Formula  Symmetry  Case  measured  Method  Remark  Volume [Å³ per atom]
AgCo$_2$Sn$_4$  R$\bar{3}$m  -  -  GGA-PBEsol  -  19.1
BaNiIn  P63/mmc  -  -  MACE-MPA-0 (machine-learned potential)  -  29.4
Cu$_2$HfRh$_4$Zr$_5$  I4mm  biaxial ε$_∥$ = +4.5%, (110) plane  -  r2SCAN+SOC  -  17.8
Al$_2$CuNiPt$_2$Ti$_2$  P$\bar{4}$m2  -3% [001] uniaxial strain  -  MACE-MPA-0 (machine-learned potential)  -  14.3
Hg$_3$I$_3$N  Pm  -  -  PET-OMat-S (machine-learned potential)  -  33.2
AsB$_4$N$_2$P  P3m1  P = 3 GPa  -  GFN1-xTB (tight binding)  -  9.2
Re$_3$S$_6$Se$_2$Sn  P3m1  -  -  rVV10  -  20.6
BiI$_2$PTe$_2$  Pm  -  -  PET-OMat-S+D3(BJ) (machine-learned potential)  -  33.7
ordered Hf$_{0.75}$Zr$_{0.25}$  P$\bar{6}$m2  -  -  HISS+SOC  -  23.0
AlGa$_3$S$_3$SeTe$_2$  Cm  -  -  PET-OMat-S (machine-learned potential)  -  26.9
AlInN$_5$Sc$_3$  Imm2  -  -  PBE0  -  11.0
AsClTe  C2/m  -  -  rVV10  -  28.1
NaBaNb2O6  P4/mmm  -  -  SevenNet-0 (machine-learned potential)  -  13.6
InAlTe3  P21/m  -  -  PET-OMAD-S+D3(BJ) (machine-learned potential)  doubtful: it relaxed to a cell whose proportions differ from the given one's by over 8%  30.7
TeZn  P4$_2$/mnm  -  TeZn (F-43m): volume = 28.22 Å³/atom (diffraction)  PET-OMat-S (machine-learned potential)  -  31.2
AcGaO$_4$Sr  I4mm  -  -  SevenNet-0+D3(BJ) (machine-learned potential)  -  13.7
Bi$_2$O$_7$Si$_2$  C2/m  P = 12 GPa  -  optB88-vdW  -  12.4
half-Heusler GePdTi  -  -  GePdTi (P-62m): volume = 15.52 Å³/atom (293 K, diffraction)  BEEF-vdW  -  17.9
BaRu2AsP  I4mm  -  -  SOGGA  -  19.7
AsNaSn  P6$_3$mc  -  -  PET-MAD-S 1.6+D3(BJ) (machine-learned potential)  -  26.2
AgGe$_2$PdSr  I$\bar{4}$m2  -  -  BLYP  -  22.7
MnAl  Pm-3m  -0.8% biaxial strain in the (110) plane  -  optPBE-vdW  -  12.7
Al$_2$In$_2$N$_3$P  Cm  -  -  GGA-PBEsol  -  15.0
Mg2Cd5STe6  R3m  +2.4% biaxial strain in the (0001) plane  -  GGA-PBEsol  -  33.3